Calculated properties

tetragonal Sb2Al3P5 [I-4m2, #119], at 3 GPa by HISS => volume 22.2 Å³ per atom
tetragonal MgTaCo2 [P4/mmm, #123], +1.6% biaxial strain in the (001) plane by r2SCAN+rVV10 => volume 14.5 Å³ per atom
cubic Y3InN [Pm-3m, #221] by r2SCAN+rVV10 => volume 22.0 Å³ per atom
tetragonal Ta4Al [I4/m, #87] by HISS => volume 17.8 Å³ per atom
InPO4 [I-4] by SevenNet-0+D3(BJ) (machine-learned potential) => volume 17.3 Å³ per atom; vs experiment: InPO4 (Cmcm): volume = 11.75 Å³/atom (diffraction)
Ba2PbV6O18 [C222] by HISS => volume 15.3 Å³ per atom
CaLa2InN [P4/mmm] by hybrid DFT (HSE06) => volume 26.1 Å³ per atom
MAX-phase Zr2InN, -0.75% uniaxial strain along [0001] by PET-OMat-S (machine-learned potential) => volume 17.6 Å³ per atom
monoclinic RhBr3 [C2/m, #12] by HSE06+D3 => volume 26.8 Å³ per atom
triclinic AgSO4 [P-1, #2] by DFT-PBEsol => volume 14.0 Å³ per atom
CaLaAg2 [Fm-3m] by DFT (LDA) => volume 24.2 Å³ per atom
B8 AlP, at 8 GPa by DFT (r2SCAN) => volume 15.0 Å³ per atom
monoclinic InHgBi2Sb2 [Pm, #6] by hybrid DFT (HSE06) => volume 30.7 Å³ per atom
V2B3 [Cmcm], -2% biaxial strain in the (001) plane by DFT-PBEsol => volume 7.9 Å³ per atom; vs experiment: unstrained V2B3 (Cmcm): volume = 8.41 Å³/atom (diffraction)
cubic MnFe2In [Fm-3m, #225] by MS-B86bl (remark: not the ground state) => volume 14.0 Å³ per atom
tetragonal Nb8Cu3Ag [I4mm, #107] by DFT (r2SCAN) => volume 16.5 Å³ per atom
orthorhombic CaTi2O4 [Cmcm, #63] by SOGGA11 => volume 11.0 Å³ per atom; vs experiment: volume = 10.87 Å³/atom (diffraction)
cubic IrPdCuGa [F-43m, #216], at 5 GPa by optB88-vdW => volume 13.7 Å³ per atom
rhombohedral BaPdCuGa [R3m, #160], -3% biaxial strain in the (0001) plane by rev-vdW-DF2 => volume 22.8 Å³ per atom
monoclinic CdHg3F8 [Pm, #6] by PBEsol+D3(BJ) => volume 12.5 Å³ per atom
Pt3SSe3Te2 [P3m1] by r2SCAN+D3(BJ) => volume 22.1 Å³ per atom
monoclinic Cu2HgSiSTe2Se [Cm, #8] by HISS => volume 24.5 Å³ per atom
monoclinic Nb2RuMo [C2/m, #12] by PET-MAD-S 1.6 (machine-learned potential) => volume 16.2 Å³ per atom
tetragonal YAsTe [P4/nmm, #129], at 3 GPa by AM05 => volume 23.4 Å³ per atom